Simulation summary

Pd5CuBi2 in Pmma | r²SCAN | mass per unit volume: 12.33 g/cm^3 | decomposition energy (negative if stable): 49 meV per atom | cohesive energy: 3.80 eV per atom | density of states at the Fermi energy: 0.49 per eV per atom
LaFe2Al10 in Cmcm | r²SCAN | current spin polarisation (positive for majority spin): 0.00 % | smallest principal value of the plasma frequency tensor: 1.63 eV | max. eigenvalue of the ω_p tensor: 2.42 eV | ρ_0λ: 33.2 10⁻¹⁶ Ω m² | resistivity–mean free path product along the most favorable axis: 24.1 10⁻¹⁶ Ω m² | resistivity × electron MFP, worst axis: 43.5 10⁻¹⁶ Ω m²
Gd2Mo2O7 in I41/a | r2SCAN+U | lowest optical phonon frequency at Γ: 49 1/cm
La2YSb2 in Pnma | PBEsol | E_form: -0.95 eV per atom
Mg2HgS3 in Fdd2 | r2SCAN+rVV10 | static dielectric constant: 9.2
La2Mo3O12 in C2/c | r²SCAN | mean atomic volume: 15.2 A^3/atom; vs experimental value: volume 15.21 Å³/atom (diffraction)
ScO2 in C2/m, (11-1)-oriented surface | r²SCAN | ionization potential: 5.72 eV
Ti5CN4 in R-3m | r2SCAN, for the best-conducting or the mean polarisation (remark: above a zero of ε1 at 2.24 eV that is too damped to count) | energy of the first plasmon for the polarisation of highest conductivity or averaged over polarisations: 12.61 eV
CuGaTeS in I212121, temperature: 300 | r²SCAN | c-axis κ_lat at 300 K from first-principles Boltzmann transport (r²SCAN): 5.29 W m-1 K-1 | r2SCAN gain in phonon thermal conductivity at 300 K with all elements monoisotopic: 1.12 %
gamma-Ca2SiO4 in Pnma | Boltzmann equation in r2SCAN | relative coherence contribution to the lattice thermal conductivity at 300 K (BTE, r2SCAN): 5.75 % | max-to-min anisotropy ratio of the phonon thermal conductivity at 300 K from r²SCAN BTE calculations: 1.70 | lowest principal lattice thermal conductivity at 300 K from the phonon Boltzmann equation with r2SCAN force constants: 5.24 W m-1 K-1 | average phonon linewidth-to-frequency ratio at 300 K from the Boltzmann transport equation with r2SCAN: 1.45 % | average lattice thermal conductivity at 300 K (r2SCAN): 7.42 W m-1 K-1
Y3ZrN4 in Cmmm | r²SCAN | phonon contribution to the resistivity at T = 300 K along the best-conducting axis: 16.22 uOhm cm
LaWN3 in R3c, (11-20) surface | r2SCAN+rVV10 | ionization potential: 5.47 eV
CsFeSiO4 in Pna21, gap: HSE06, wavelength: 589, thickness: 500 | r2SCAN with independent particles and HSE06's gap, at 589 nm | refractive index at 589 nm (for photon energies below the direct gap): 1.70 | Δn at 589 nm (for hν < direct E_g): 0.013
Zn2PN3 in Cmc21 | an optimally tuned hybrid (PBE-based, with a spin-orbit correction) | excess of the minimum direct energy gap over E_g as predicted by the optimally tuned hybrid: 0.80 eV
Sn5Se6 in R-3m | HSE06 with spin-orbit coupling | bandgap calculated using HSE06 with SOC: 0.00 eV | signed inversion gap at the HSE06 level (positive if normal, negative if inverted): -0.19 eV | HSE06 topological band gap: 0.00 eV
CdZn4S5 in P3m1 | Boltzmann equation in r2SCAN | relative coherence contribution to the lattice thermal conductivity at 300 K (BTE, r2SCAN): 1.64 % | r2SCAN anisotropy ratio (max/min) of the lattice thermal conductivity κ_L at 300 K: 1.79 | κ_lat along the lowest-conductivity axis (T = 300 K, r²SCAN): 7.30 W m-1 K-1 | mean relative phonon linewidth at 300 K (r2SCAN): 1.8 % | BTE-calculated mean phonon thermal conductivity κ_ph at 300 K using the r²SCAN functional: 11.16 W m-1 K-1
Y3In5O12 in Ia-3d | r2SCAN, without spin-orbit coupling, over all directions | electron effective mass: 0.32 m₀
InP3O9 in P-1, temperature: 300 | HSE06 | phonon thermal conductivity in the direction of highest conductivity at 300 K from HSE06 Boltzmann transport calculations: 2.92 W m-1 K-1 | HSE06-BTE average κ_lat at 300 K with no isotope scattering: 2.68 W m-1 K-1 | fraction of the scattering of heat-carrying phonons arising from four-phonon (4ph) processes in an HSE06 Boltzmann transport calculation at 300 K: 33.2 % | cutoff MFP giving half of the total lattice thermal conductivity at 300 K by the BTE with the HSE06 hybrid functional: 13.2 nm | κ_lat (a axis, 300 K, HSE06 BTE): 2.51 W m-1 K-1 | lattice thermal conductivity along the b axis at 300 K from the Boltzmann transport equation with HSE06: 2.69 W m-1 K-1
Ag2BeGeSe4 in I-4 | HSE06 | phonon thermal conductivity in the direction of highest conductivity at 300 K from HSE06 Boltzmann transport calculations: 1.23 W m-1 K-1
AuI2 in C2/m | the Boltzmann equation for a metal (on r2SCAN's electron-phonon coupling, with PBEsol's spin-orbit correction) | 300 K resistivity of 8-nm-wide square nanowires from r2SCAN, corrected for spin-orbit interaction where applicable: 89.7 uOhm cm | Drude scattering time τ at 300 K: 4.69 fs | resistivity anisotropy ρ_max/ρ_min (r2SCAN, with any spin-orbit correction): 140.74 | lowest principal value of ρ_e-ph at 300 K from r2SCAN with any correction for spin-orbit interaction: 64.51 uOhm cm
ordered InAs0.25P0.75 in I-42m | r²SCAN | modulus of rigidity (G): 33 GPa | Young modulus: 85 GPa
Cu2GaAlSe2S2 in C2 | r²SCAN (remark: with a line 97% as strong at 400 cm⁻¹) | ν of the most intense IR absorption: 417 1/cm
Zr2AgCd in P4mm | r²SCAN | phonon contribution to the resistivity at T = 300 K along the best-conducting axis: 21.08 uOhm cm
SrLa3Te4 in Cmmm | r2SCAN+rVV10 | ratio of the second-largest to the largest principal plasma energy: 0.88 | integrated solar absorptance A_sol of an optically flat surface: 59 % | light transmittance τ_v of a layer of thickness 10 nm under daylight illumination: 80 % | plasmonic FOM (−Re ε/Im ε) at 633 nm: 0.00 | power reflection coefficient at 633 nm: 23 % | variation of reflectance R with polarisation at 633 nm: 4 points